Computed values

Ce2RuAlO6 (P4/mmm) (P = 2.5 GPa) was studied in DFT-PBEsol, where its lattice constant a equals 5.375 Å, its lattice parameter c equals 3.805 Å, its mass density equals 7.618 g/cm³, its mean nearest-neighbor separation equals 2.022 Å, its shortest Ru–neighbor distance in the first coordination shell equals 1.902 Å and its maximum distance from Ru to its first-shell neighbors equals 1.973 Å.
Within HSEsol, Gd2O3 (P-3m1) (on the lattice of La2O3) is found to have a maximum spin magnetic moment on a single atom of 6.860 μ_B.
Within DFT-PBE, CaZrIr6Si4 (P6/mmm) is found to have a mean atomic volume of 16 Å³/atom.
HfZrN2 (P-6m2) was studied in DFT (LDA) (remark: doubtful: it includes the strain energy of another functional's geometry), where its formation energy per atom equals -2.4 eV per atom.
Measurements on unstrained Fe0.5Ni0.5 (alloy, Fm-3m) find an ordered moment of 2.54 μB (single crystal, for Fe, 300 K, disordered, neutron scattering). Within DFT-PBE, NiFe (R-3m) (+0.8% biaxial strain in the (0001) plane) is found to have an electronic density of states near the Fermi level (within about 0.2 eV) of 0.946 states/eV per atom, a Fermi velocity averaged over the Fermi surface of 3.345 10⁵ m/s, a near-EF spin polarization of -64.82 %, a maximum spin magnetic moment on a single atom of 2.587 μ_B and an avg. in-plane stress (+ = tension) of 2.752 GPa.
hcp Rh (P63/mmc) (under uniaxial strain of +1% in the [0001] direction, other dimensions fixed) was studied in DFT-r2SCAN, where its electronic density of states near the Fermi level (within about 0.2 eV) equals 1.658 states/eV per atom, its elastic strain energy equals 1.866 meV per atom and its uniaxial stress σ (positive in tension) equals 4.245 GPa.
wurtzite InAs (P63mc) was studied in PBEsol+D3(BJ), where its minimum optical phonon frequency ω_min at the Γ point (imaginary modes negative) equals 36.48 cm^-1.
In the lab, GaAs (cubic, F-43m) at ambient pressure shows a bulk modulus of 75 GPa. Within rev-vdW-DF2, GaAs (P63/mmc) (P = 1.5 GPa) is found to have a bulk modulus of 32 GPa.
Na2TaNbO6 (R-3) was studied in DFT-r2SCAN (remark: doubtful: two programs disagree under PBEsol), where its mh* (harmonic average over directions) equals 3.571 m_e.
In experiments on unstrained IrSn4 (I41/acd), the volume is 22.66 Å³/atom (diffraction). IrSn4 (Ccce) ((001) biaxial strain, ε = -0.75%) was studied in MACE-MPA-0 (machine-learned potential), where its mean atomic volume equals 23 Å³/atom.
CSi7 (Amm2) ((100) biaxial strain, ε = +2.4%) was studied in GFN1-xTB (tight binding), where its theoretical band gap Eg equals 0.0 eV.
KTi2CP (P4mm) was studied in DFT-r2SCAN, where its electronic density of states near the Fermi level (within about 0.2 eV) equals 0.152 states/eV per atom.
Fe2Pt3Ni3 (Cmmm) (uniaxially strained by +3% along [010]) was studied in revPBE, where its magnetic moment per atom equals 1.2 μB/atom.
Within DFT-PBE, a sheet of VSeTe (on the lattice of MoSeTe) is found to have a mean nearest-neighbor separation of 2.568 Å, a thickness between the outermost atoms of 3.363 Å and a mean distance d_avg of the 6 nearest atoms from the V site of 2.605 Å.
Within DFT-PBEsol, Ti2CO2 (I-4m2) (P = 3 GPa) (remark: doubtful) is found to have an εs of 22.
CdZn3S3Se (R3m) was studied in SevenNet-0 (machine-learned potential), where its mean atomic volume equals 22 Å³/atom.
Na3CrF7 (Cm) was studied in PBE+U, where its maximum spin magnetic moment on a single atom equals 2.110 μ_B.
Hf2GaAl (Cmmm) ((010) biaxial strain, ε = -1%) was studied in DFT-PBE, where its lattice constant a equals 5.949 Å, its b-axis lattice constant equals 8.308 Å, its lattice parameter c equals 2.983 Å, its mass density equals 10.22 g/cm³, its mean nearest-neighbor separation equals 2.958 Å and its shortest Ga–neighbor distance in the first coordination shell equals 2.958 Å.
PdNi5Al6 (C2/m) ((010) biaxial strain, ε = +1.5%) was studied in DFT-PBEsol, where its mean atomic volume equals 12 Å³/atom.
Experimentally, Sc2Se3 (Sc2S3 type, orthorhombic, Fddd) has a density of 4.55 g/cm³ (298 K). Within PBE+D3(BJ), Sc2Se3 (R-3m) is found to have a mass density of 4.663 g/cm³, a mean nearest-neighbor separation of 2.641 Å, a lattice constant a of 3.820 Å, a lattice parameter c of 27.62 Å and a mean distance d_avg of the 6 nearest atoms from the Sc site of 2.709 Å.
LiTiV2O6 (Cm) ((100) biaxial strain, ε = -1.6%) was studied in DFT-PBEsol, where its magnetic moment per atom equals 0.3 μB/atom.
Within r²SCAN+D3(BJ)-ATM, LaLuAl2O6 (P4/mmm) is found to have an electron band mass of 0.52 m_e.
Within DFT-r2SCAN, In6PAs3Sb2 (P3m1) is found to have a formation energy per atom of -0.1 eV per atom.
Within DFT-PBE, AuNiPdSn (P3m1) is found to have a mean atomic volume of 19 Å³/atom.